First-principles data

compound  symmetry  system  functional  remark  result  experiment
BaIn4Sn  P6/mmm, no. 191  -  r2SCAN  -  crystal density 6.67 g/cc; cohesive energy (E_coh) 2.81 eV/atom; electronic DOS g(E_F) 0.418 per eV per atom  -
HgIBr  Pmmn  -  r²SCAN+rVV10  -  ΔE_f -0.41 eV/atom  -
LiRuAs  P4/nmm, no. 129  -  r2SCAN  -  volume 16.4 A^3/atom  -
LiMg2Pd3Sb3  Imm2  -  r2SCAN  -  magnetic moment per atom 0.00 Bohr magnetons per atom  -
MgPd2Sn  Fm-3m, no. 225  -  r2SCAN  -  r2SCAN resistivity of a square wire of width 8 nm at 300 K 23.2 μΩ·cm  -
Li4ZrPt3Au2  P4/mmm, no. 123  -  r²SCAN, for the best-conducting or the mean polarisation  above a zero of ε1 at 4.61 eV that is too damped to count  E_pl of the lowest plasmon mode (best-conducting or average polarization) 10.08 eV  -
Li2PtSn  F-43m, no. 216  -  r2SCAN  -  flat-surface absorptance averaged over the solar spectrum 22 %; LSPR quality factor −ε′/ε″ (λ = 633 nm) 4.20; power reflection coefficient at 633 nm 88 %; T_vis (daylight, 10 nm thick film) 67 %; difference in reflectivity between polarization directions at a wavelength of 633 nm 0 points; avg. imaginary dielectric constant from band-to-band transitions (800–2500 nm) 16.4  -
Mg(BF4)F  C2/c  -  r²SCAN+rVV10  -  calculated direct band gap 8.50 eV  -
orthorhombic beryllium silicon nitride  Pna2_1, no. 33  -  r2SCAN  -  volume 8.3 A^3/atom  volume = 8.36 Å³/atom (diffraction)
NaBaLaH6  P3, no. 143  -  r²SCAN+rVV10  -  volume 14.9 A^3/atom  -
NbMo2NiB3  Cmcm, no. 63  -  r²SCAN+rVV10  -  calculated VBM–CBM gap 0.00 eV  -
CaTeF6  P1, no. 1  -  HSE06  -  calculated direct band gap 6.81 eV; calculated E_g (with SOC) 6.41 eV  -
B2 cesium hydride  -  -  r2SCAN  -  effective hole mass m_h* along the direction of largest mass 0.58 m0; hole DOS mass 0.55 m0; energy separation between the highest and second-highest valence bands at the VBM k-point 3.00 eV; minimum VB1–VB2 splitting over states near the VBM 3.00 eV; mean effective mass ratio max(m_e*, m_h*)/min(m_e*, m_h*) 1.05; larger of the average electron and hole effective masses 0.58 m0  -
Cs3KTe2  Cmcm  -  HSE06  -  calculated VBM–CBM gap 2.28 eV  -
β-SnS  Cmcm  -  vdW-DF3-opt2  -  magnetic moment per atom 0.00 Bohr magnetons per atom  -
1T-platinum ditelluride  -  -  rev-vdW-DF2  -  ΔE_f -0.38 eV/atom  formation enthalpy = -14 kcal/mol (298 K)
hexagonal delafossite copper scandium oxide  -  -  r2SCAN  -  volume 12.8 A^3/atom  volume = 12.78 Å³/atom (11 K, diffraction)
ordered NaCaBr1.5Cl1.5  R3, no. 146  -  r2SCAN  -  magnetic moment per atom 0.00 Bohr magnetons per atom  -
CsHgScTe3  Cmcm, no. 63  -  HSE06  -  calculated direct band gap 1.51 eV  -
C14 YMg2  P63/mmc  -  r2SCAN  -  magnetic moment per atom 0.00 Bohr magnetons per atom  -
BAsO3  Cc, no. 9  -  r2SCAN  -  ΔE_f -1.88 eV/atom  -
alpha-manganese telluride  -  transition: Néel  r²SCAN linear response, Monte Carlo  -  Néel temperature from linear-response theory 388 K  Néel temperature = 310 K (NiAs (B8_1) type, abrupt slope change; susceptibility maximum near 325 K, magnetic susceptibility)
WMo4Te4Se6  Cm  -  PBEsol  -  volume 22.3 A^3/atom  -
potassium iodate  R3c, no. 161  -  r²SCAN+rVV10  -  ΔE_f -1.05 eV/atom  KIO3 (P1): formation enthalpy = -501.4 kJ/mol, or -1.039 eV/atom (298 K)